Simulation summary

Ag2CaGeCl6 in R3 | hybrid DFT (HSE06) | electron effective mass m*: 1.81 m0
TiGeAs in P4/nmm | DFT (PBEsol) | bulk elastic modulus: 126 GPa
Ti5HfCN5 in P3m1 | DFT (PBEsol) | electronic density of states near the Fermi level (within about 0.4 eV): 0.357 states/eV per atom | shear modulus (VRH average): 194.3 GPa | E_VRH: 475.5 GPa | c11: 528.7 GPa | c12: 147.7 GPa | c13: 179.7 GPa
Sc2HfIr2 in P-3m1 | DFT (r2SCAN) | electronic density of states near the Fermi level (within about 0.2 eV): 0.552 states/eV per atom | unscreened plasma energy averaged over polarisation directions: 4.438 eV | free-carrier plasma energy in the ab plane: 4.315 eV | Drude plasma frequency for light polarized along c: 4.675 eV | ⟨ρλ⟩ (orientational average): 13.90 10⁻¹⁶ Ω m² | in-plane ρλ product: 14.79 10⁻¹⁶ Ω m²
InGa2Al3P6 in P3m1 | GAM (remark: doubtful: it includes the strain energy of another functional's geometry) | E_form: -0.1 eV per atom
ScGa2Al2N5 in R3m, -1% biaxial strain in the (0001) plane | DFT (r2SCAN) | lowest optical-branch frequency at the BZ center (negative for an imaginary mode): 59.68 1/cm
La2Ru2Zn in Immm | PET-OMat-S (machine-learned potential) | cell volume per atom: 22 Å³ per atom
MgGa2Te3Se in P1 | DFT (PBEsol) | average bond length from Se to its 3 closest atoms: 2.491 angstrom
Zr2Ti2CN in Cmmm | DFT (r2SCAN) | average bond length from Ti to its 3 closest atoms: 2.127 angstrom
Sc3In3Al2N8 in P2/m | DFT (r2SCAN) | a-axis length: 5.437 angstrom | unit-cell edge length b: 6.322 angstrom | c-axis lattice parameter: 5.489 angstrom | density: 6.026 g cm⁻³ | ⟨dNN⟩: 2.181 angstrom | cell angle beta (conventional cell): 109.5 degrees
Y3CuAl3Ge2 in P-62m | MS2 | cell volume per atom: 19 Å³ per atom
IrPtNiSi3 in R3m | RPA@r2SCAN | E_form: -0.3 eV per atom
Ni2Si in Pmmn | DFT (PBEsol) | electron-phonon coupling parameter: 0.194 | conduction-electron mean free path at 300 K: 12.57 nm
LuLi2GaS4 in I-4 | DFT (PBEsol) | E_form: -1.3 eV per atom
LiAgAl2S4 in I-42m | DFT (r2SCAN) (remark: doubtful) | directionally averaged hole effective mass (harmonic mean): 1.337 m0
Ge4TeSe3 in R3m | PET-OMAD-S (machine-learned potential) | ΘD (elastic): 227.4 K
SrCaRh4Sn4 in Cmmm, -1.5% strain applied along the [001] axis | DFT (r2SCAN) | calculated electronic band gap: 0.0 eV
AlNbO4 in I4_1md, +1.5% [001]/[100] shear strain | hybrid DFT (HSE06) (remark: without LO-TO splitting) | highest phonon wavenumber at q = 0 (without LO–TO splitting): 881 1/cm
Zr3TiS8 in R-3m | HISS+SOC | calculated minimum direct energy gap: 1.646 eV
CdPb2I6 in C2/m | hybrid DFT (HSE06) | calculated minimum direct energy gap: 3.205 eV
CuNi5B6 in Cm | DFT (PBEsol) | ΘD (elastic): 560.6 K
Ca4MgCdPd4 in C2/m | optB86b-vdW (remark: doubtful: it includes the strain energy of another functional's geometry) | E_form: -0.7 eV per atom
Ti2SiGe3 in Cm | PET-OMAD-S (machine-learned potential) | E_form: -0.4 eV per atom
Mg2CdZn3Te6 in P3m1, (0001)-plane biaxial strain: +1.6% | DFT (PBEsol) (remark: doubtful) | mean electronic dielectric constant ε∞: 7.829 | n_avg (long-wavelength limit, mean over directions): 2.798
Ba2Ag2S2Se in C2/m | DFT (r2SCAN) | lowest optical-branch frequency at the BZ center (negative for an imaginary mode): 53.09 1/cm
Mg3ZnSe2Te2 in C2 | PBEsol+D3(BJ) (remark: doubtful: it includes the strain energy of another functional's geometry) | mixing enthalpy with respect to I-42d Zn2SeTe and I-42d Mg2SeTe: 8.316 meV atom⁻¹
Li2YBiTe4 in P2/m | hybrid DFT (HSE06) (remark: without LO-TO splitting) | highest phonon wavenumber at q = 0 (without LO–TO splitting): 209 1/cm
LaTiC in Pmmn | DFT (r2SCAN) | E_form: -0.5 eV per atom
ScPd2Zn3 in P4mm | rVV10 (remark: doubtful: it includes the strain energy of another functional's geometry) | E_form: -0.5 eV per atom
CuIn4AlSe8 in P-42m | DD-r2SCANH | calculated minimum direct energy gap: 1.453 eV
LaNi2Al3 in P6/mmm | MS-PBEl | electronic density of states near the Fermi level (within about 0.2 eV): 0.654 states/eV per atom
FeSi in Pm-3m, +1% biaxial strain in the (001) plane | DFT (LDA) (remark: without LO-TO splitting) | highest phonon wavenumber at q = 0 (without LO–TO splitting): 321 1/cm [experiment: unstrained FeSi (cubic, P213): highest zone-centre phonon = 466 cm⁻¹ (single crystal, 20 K, infrared reflectivity with Kramers-Kronig analysis)]